Computed values

crystal, symmetry, system, functional, remark, result, experiment
trigonal CdMnSe2, P-3m1, 3/3 superlattice, PBEsol, not the ground state, theoretical density 6.636 g cm⁻³; average distance from each atom to its closest neighbor 2.703 Å; lattice parameter along the a axis 3.887 Å; unit cell dimension c 18.67 Å; mean Cd–neighbor distance (6 nearest neighbors) 2.820 Å; mean Mn–neighbor distance (6 nearest neighbors) 2.647 Å, -
rhombohedral ordered Hf1.5Zr1.5N, R-3, 2/2 superlattice, PBEsol, -, formation enthalpy -1.0 eV per atom, -
cubic Nb3Sb, Pm-3n, -, HSE06, -, cell volume per atom 18 Å³ per atom, volume 18.19 Å³/atom (diffraction)
trigonal ordered CeAuSi0.5Ge0.5, P3m1, 1/1 superlattice, TM, -, average DOS within approximately ±0.4 eV of the Fermi level 1.534 states/eV per atom; spin polarization near the Fermi level 68.02 %; max. atomic spin moment m_s 0.873 μB, -
monoclinic Cd2Cs2LaS6Sc, C2/m, 1/1 superlattice, TPSS, doubtful, m_e* 1.27 m_0, -
tetragonal AgBi2Cu2In, P-4m2, -, PET-OMat-S (machine-learned potential), -, cell volume per atom 23 Å³ per atom, -
rhombohedral AgInSSe, R3m, 1/1 superlattice, mTASK, doubtful: the gap is so narrow that the bands may be crossed or inverted, calculated energy gap 0.1 eV, -
orthorhombic InNb4Ti, Amm2, -, PBEsol, -, calculated energy gap 0.0 eV, -
orthorhombic ordered Cr5Sn0.5Ge0.5, Cmmm, 1/1 superlattice, TPSS, doubtful: it includes the strain energy of another functional's geometry, formation enthalpy 0.1 eV per atom, -
monoclinic CoGa3Mg2Rh, Cm, 1/1 superlattice, r²SCAN, -, formation enthalpy -0.4 eV per atom, -
monoclinic Ge4N4OS, Cm, -, HSE06, -, mean Ge–neighbor distance (3 nearest neighbors) 1.820 Å, -
tetragonal Fe2GePdPtSi, P4mm, 1/1 superlattice, rSCAN, doubtful: it includes the strain energy of another functional's geometry, formation enthalpy -0.3 eV per atom, -